Calculated properties

- CaMg2Bi2 (space group P-3m1): vdW-DF2 heat of formation -0.61 eV/atom
- spinel V<sub>2</sub>FeO<sub>4</sub>: revPBE cell parameter a 8.473 angstrom [expt.: a = 8.453 Å (coulsonite)]
- K2ZnSn2Se6 (space group P4/ncc): r²SCAN average volume per atom 30.8 Å³ per atom [expt.: volume 29.55 Å³/atom (293 K, diffraction)]
- NaAl11O17 (space group P63/mmc): BEEF-vdW elastic stiffness coefficient c<sub>33</sub> 253 GPa, elastic stiffness coefficient c<sub>44</sub> 38.1 GPa, elastic stiffness coefficient c<sub>66</sub> 93.0 GPa [expt.: C33 245 GPa (beta alumina, single crystal, inelastic neutron scattering), C44 45 GPa (beta alumina, single crystal, optical interferometry), C66 108 GPa (beta alumina, single crystal, optical interferometry)]